DFT results

ordered GaP0.8As0.2 (Cm), (010) face, 7.8 Å film by HSE06@PBE → calculated electronic band gap 1.87 eV [experimental value: bulk GaP0.8As0.2 (alloy, F-43m): band gap = 2.2 eV (300 K)]
monoclinic Cu2SnS3, (010) face, 17.1 Å film by DFT-PBEsol (remark: doubtful: the gap is so narrow that the bands may be crossed or inverted) → calculated electronic band gap 0.06 eV
ordered In0.5Ga0.5Se (R3m) by r²SCAN+D3(BJ) → calculated electronic band gap 0.72 eV
Hf2V2S3Se5, two-dimensional (2D) nanosheet by DFT-r2SCAN → calculated electronic band gap 0.00 eV